{"formula": "PdPt3Se3Te", "sg": "Pm", "xc": "MACE-MPA-0 (machine-learned potential)", "V/N [Å³/atom]": 23.4}
{"formula": "Zn2SSe", "sg": "R3m", "case": "+2.4% uniaxial strain along [0001]", "xc": "SevenNet-0 (machine-learned potential)", "V/N [Å³/atom]": 22.1}
{"formula": "VAgK2Se4", "sg": "Fddd, orthorhombic", "xc": "DFT (PBEsol)", "V/N [Å³/atom]": 27.7, "expt.": "volume = 28.67 Å³/atom (diffraction)"}
{"formula": "Ge5Si7", "sg": "P3m1, trigonal", "case": "(10-10) plane strained biaxially by -0.5%", "xc": "PET-OMat-S (machine-learned potential)", "V/N [Å³/atom]": 21.5}
{"formula": "WSiC2", "sg": "P3m1", "xc": "DFT (PBE)", "V/N [Å³/atom]": 11.7}
{"formula": "SiAl", "sg": "Cmmm, orthorhombic", "xc": "DFT (PBEsol)", "V/N [Å³/atom]": 15.4}
{"formula": "NiAs-type rhodium monotelluride", "xc": "PET-MAD-S 1.6 (machine-learned potential)", "V/N [Å³/atom]": 20.1, "expt.": "volume = 19.51 Å³/atom (diffraction)"}
{"formula": "PbK2Br6", "sg": "P4/mnc, tetragonal", "xc": "PET-MAD-S 1.6 (machine-learned potential)", "V/N [Å³/atom]": 34.1}